Calculated properties

Ge$_{4}$Th$_{2}$Zr$_{3}$ (P2$_{1}$/c) by r2SCAN meta-GGA -> volume per atom 22.0 A^3/atom
TiSnSe3 (Pnma) by r2SCAN+rVV10 -> volume per atom 24.6 A^3/atom
CsHgPrSe$_{3}$ (Cmcm) by r2SCAN+rVV10 -> volume per atom 32.5 A^3/atom [experimental value: volume 31.99 Å³/atom (153 K, diffraction)]
Al$_{3}$Se$_{4}$ (R$\bar{3}$m) by r2SCAN+rVV10 -> volume per atom 21.1 A^3/atom
CuNb$_{6}$Pt (Pm$\bar{3}$) by GGA-PBEsol -> volume per atom 16.6 A^3/atom
BeCd$_{3}$S$_{4}$ (I$\bar{4}$2m) by HSE06+D3 -> volume per atom 21.2 A^3/atom
C$_{29}$Hf$_{20}$OV$_{20}$ (C2/m), no spin by r2SCAN meta-GGA -> volume per atom 12.1 A^3/atom
LaPd2Au4 (I4/mmm) by r2SCAN meta-GGA -> volume per atom 19.2 A^3/atom